Computed values

When wurtzite-derived Mg2PN3 (under uniaxial strain of +0.75% in the [001] direction) is calculated with r2SCAN meta-GGA, the median energy of optical excitations is 9.912 eV, the E(ε) − E(0) is 0.236 meV atom⁻¹ and the longitudinal stress in uniaxial tension (+) or compression (−) is 1.137 GPa. We ran r2SCAN+rVV10 on Pt3Mo in R-3m and found that its average DOS within approximately ±0.2 eV of the Fermi level is 0.803 states/eV per atom and its average band velocity magnitude at E_F is 5.348 10⁵ m/s. We ran optB88-vdW on GaPd5P in P4/mmm and found that its average DOS within approximately ±0.2 eV of the Fermi level is 0.140 states/eV per atom. We ran r2SCAN meta-GGA on AlSn2TaO6 in Fm-3m (on the lattice of ScSn2TaO6) and found that its threshold energy for strong absorption (10 per micrometer) is 3.443 eV, its optical reflectance for 589 nm light is 23.11 %, its 589 nm refractive index is 2.852, its 193 nm refractive index is 1.424 and its extinction coefficient k at 193 nm is 2.083. When Ni3PdV2 in P4/mmm is calculated with PET-OMat-S (machine-learned potential), the elastic stiffness constant C44 is 103.7 GPa, the Poisson's ratio (Voigt–Reuss–Hill average) is 0.330, the speed of sound (longitudinal, polycrystalline) is 5.729 km s⁻¹, the polycrystalline shear wave velocity is 2.887 km s⁻¹ and the Debye temperature from elastic constants is 417.5 K. When Li3SbO4 in C2/m is calculated with HSE06 hybrid DFT, the electron effective mass is 0.45 m_e. We ran revTPSS on Al3InAs3P in Amm2 (strained +1.5% in shear between [100] and [001]) and found that its median energy of optical excitations is 4.340 eV, its E(ε) − E(0) is 0.774 meV atom⁻¹ and its τ_shear is 0.693 GPa. We ran PET-OMat-S (machine-learned potential) on Ru2Ge3 in C2/c and found that its average volume per atom is 17.4 A^3/atom. Measurements on Ru2Ge3 (Pbcn) find a volume of 15.11 Å³/atom (diffraction). We ran HSE06 hybrid DFT on Ga3Al3P4As2 in P3m1 and found that its lattice parameter a is 3.918 Å, its c is 19.19 Å, its crystallographic density D_x is 3.671 g/cc and its average nearest-neighbor distance is 2.381 Å. When InAuTi6 in Pm-3 (at 1.5 gigapascals) is calculated with rev-vdW-DF2 (remark: doubtful: the average over energy may be far from the value at the Fermi level itself, and can even change the other way), the average DOS within approximately ±0.2 eV of the Fermi level is 1.004 states/eV per atom. When YCaPTe in R3m is calculated with AM05+U (remark: doubtful: the gap is so narrow that the bands may be inverted), the electron effective mass is 0.30 m_e. When Mo4SiC2P in P-6m2 is calculated with PET-OMat-S (machine-learned potential), the elastic stiffness constant C44 is 143.1 GPa, the Poisson's ratio (Voigt–Reuss–Hill average) is 0.292, the speed of sound (longitudinal, polycrystalline) is 6.742 km s⁻¹, the polycrystalline shear wave velocity is 3.651 km s⁻¹ and the Debye temperature from elastic constants is 519.5 K. When ZrBaO3 in I4/mcm (strained +4.5% in shear between [100] and [001]) is calculated with DFT (PBEsol), the average nearest-neighbor distance is 2.237 Å, the minimum first-shell coordination distance d_min of Ba is 2.801 Å and the longest Ba–X distance (X = first-shell neighbor) is 3.209 Å. When YCaSe2 in R-3m (biaxially strained by +4.5% in the (0001) plane) is calculated with r2SCAN meta-GGA, the strain component in the direction normal to (0001) is -3.840 %. When Pd8Ir in I4/mmm is calculated with SevenNet-0 (machine-learned potential), the Voigt–Reuss–Hill shear modulus is 47.19 GPa, the aggregate Young's modulus Y (VRH) is 129.7 GPa, the elastic stiffness constant C11 is 253.1 GPa, the elastic stiffness constant C12 is 100.7 GPa, the elastic stiffness constant C13 is 156.5 GPa and the elastic stiffness constant C33 is 206.5 GPa. We ran r2SCAN meta-GGA on In3AgAu2Ca3 in P-62m (remark: doubtful) and found that its average DOS within approximately ±0.2 eV of the Fermi level is 0.493 states/eV per atom. When Ni6Pt2Fe6CoV in Cm is calculated with DFT (PBEsol) (remark: doubtful), the calculated bandgap is 0.00 eV. We ran PET-OMat-S (machine-learned potential) on Bi2AsTe in R-3m and found that its average volume per atom is 30.4 A^3/atom. When HfNbCoGe2 in C2/m (-1% biaxial strain in the (001) plane) is calculated with MACE-MPA-0 (machine-learned potential), the E(ε) − E(0) is 2.650 meV atom⁻¹ and the mean in-plane stress σ_∥ (positive = tensile) is -2.683 GPa. When CoCa3C4 in C2/m is calculated with DFT (PBEsol), the average volume per atom is 14.9 A^3/atom. When Co2Fe2Ni3 in Cm is calculated with BEEF-vdW (remark: doubtful: it includes the strain energy of another functional's geometry), the enthalpy of formation is -0.01 eV atom⁻¹. We ran AM05 on Sc6Zr3SO2 in C2/m (+4.5% shear strain between [001] and [010]) and found that its average DOS within approximately ±0.4 eV of the Fermi level is 0.967 states/eV per atom. When Cd7Gd3 in Cmmm is calculated with r2SCAN meta-GGA (remark: without LO-TO splitting), the highest phonon wavenumber at q = 0 (without LO–TO splitting) is 145 cm^-1. We ran HSE06+D3 on Al2Ga6Se5S3 in P3m1 (at 4 gigapascals) and found that its ΔV/V_0 is -10.23 %.